Simulation summary

Crystal	Space group	System	Functional	Remark	Highest zone-center phonon [cm⁻¹]	experiment
Ag<sub>6</sub>InSn	No. 123	-	MACE-MPA-0 (machine-learned potential)	without LO-TO splitting	126	-
Cd<sub>4</sub>Se<sub>3</sub>Te	No. 156	uniaxial strain ε = +1.5% along [0001]	bond-order (force field)	without LO-TO splitting	219	-
half-Heusler VNiAs	No. 216	-	SevenNet-l3i5 (machine-learned potential)	without LO-TO splitting	212	-
Al3GaO6	Cm	-3% biaxial strain in the (010) plane	PET-MAD-S 1.6 (machine-learned potential)	without LO-TO splitting	873	-
B2 WMo	-	-	GGA-PBE	without LO-TO splitting	183	-
Mo<sub>2</sub>Ni	No. 225	-	EAM (force field)	without LO-TO splitting	230	-
2H-CuAlO<sub>2</sub>	No. 194	-	GGA-PBEsol	without LO-TO splitting	834	CuAlO2 (delafossite, R-3m): highest zone-centre phonon 767 cm⁻¹ (powder, Raman spectroscopy)
HfSiO4	F-43m	-1.5% biaxial strain in the (001) plane	GGA-PBE	without LO-TO splitting	1066	unstrained HfSiO4 (I41/amd): highest zone-centre phonon 1022 cm⁻¹ (powder, Raman spectroscopy)
PbZnTe2	I4/mcm	-	GGA-PBE	without LO-TO splitting	176	-
SrAl4	I4/mmm	-	PET-MAD-S 1.6 (machine-learned potential)	without LO-TO splitting	356	-
LiNbO3-type LiTaO<sub>3</sub>	-	biaxially strained by -1.2% in the (0001) plane	GGA-PBEsol	without LO-TO splitting	907	-
TaNb<sub>3</sub>C<sub>4</sub>	No. 47	-	MACE-MPA-0 (machine-learned potential)	without LO-TO splitting	639	-
PbGe<sub>5</sub>C<sub>2</sub>	No. 156	-	GFN1-xTB (tight binding)	without LO-TO splitting	709	-
In<sub>2</sub>GaAs<sub>3</sub>	No. 44	with the lattice vectors of In<sub>2</sub>GaP<sub>3</sub>	r²SCAN	without LO-TO splitting	293	-
Zr<sub>2</sub>Cr<sub>2</sub>WRe	No. 12	-	GGA-PBEsol	without LO-TO splitting	333	-
PbGe<sub>2</sub>SiO<sub>8</sub>	No. 47	-	GGA-PBE	without LO-TO splitting	829	-
NbS2	-	sheet, +3% biaxial strain in its plane	GFN1-xTB (tight binding)	without LO-TO splitting	312	-
PbTe	P63/mmc	-4.5% biaxial strain in the (0001) plane, other dimensions held	GFN1-xTB (tight binding)	without LO-TO splitting	182	unstrained PbTe (Fm-3m): highest zone-centre phonon 31.7 cm⁻¹ (a transverse optical mode, at 300 K)
tetragonal PbTiO<sub>3</sub>	No. 99	-	GGA-PBE	without LO-TO splitting	750	highest zone-centre phonon 626.8 cm⁻¹ (tetragonal perovskite, ceramic, 300 K, unpolarised Raman)
MgLaYO<sub>4</sub>	No. 107	-	MACE-MPA-0 (machine-learned potential)	without LO-TO splitting	732	-
Ga<sub>2</sub>PAs	No. 156	-	r²SCAN	without LO-TO splitting	357	-
α-Al2O3	R-3c	-3.6% biaxial strain in the (0001) plane	GGA-PBE	without LO-TO splitting	775	unstrained Al2O3 (corundum, R-3c): highest zone-centre phonon 751 cm⁻¹ (ceramic, Raman backscattering)
PbHg<sub>2</sub>Zn<sub>2</sub>S<sub>5</sub>	No. 44	-	MACE-MPA-0 (machine-learned potential)	without LO-TO splitting	289	-
Sc<sub>3</sub>Y<sub>2</sub>N<sub>5</sub>	No. 139	-	GGA-PBEsol	without LO-TO splitting	633	-
ScTlSe<sub>2</sub>	No. 166	uniaxial strain ε = -2.4% along [0001]	GGA-PBEsol	without LO-TO splitting	261	-
rock-salt InAs	Fm-3m	-	GGA-PBE	without LO-TO splitting	110	InAs (zincblende, F-43m): highest zone-centre phonon 217.4 cm⁻¹ (300 K, polarized micro-Raman)
zinc-blende SiGe	F-43m	-	PET-MAD-S 1.6 (machine-learned potential)	without LO-TO splitting	413	Si0.5Ge0.5 (diamond-type random alloy, Fd-3m): highest zone-centre phonon 490 cm⁻¹ (film, 300 K, Raman scattering)
layered Cs<sub>3</sub>Sb<sub>2</sub>I<sub>9</sub>	-	biaxially strained by +2.4% in the (0001) plane, cell otherwise fixed	GGA-PBE	without LO-TO splitting	155	unstrained Cs3Sb2I9 (layered polymorph, P-3m1): highest zone-centre phonon 166.3 cm⁻¹ (powder, 300 K, Raman spectroscopy)
TiBi	No. 194	-	r²SCAN	without LO-TO splitting	221	-
BaSr2MgGe2O8	P-3m1	-	r²SCAN	without LO-TO splitting	835	-
hexagonal close-packed Sn	-	-	GGA-PBEsol	without LO-TO splitting	114	Sn (β-Sn, I41/amd): highest zone-centre phonon 126.6 cm⁻¹ (Γ5 mode, zero-pressure value of fit to pressure data, Raman spectroscopy)
rock-salt MgO	-	-	GGA-PBEsol	without LO-TO splitting	393	highest zone-centre phonon 401 cm⁻¹ (rocksalt, powder, IR absorption)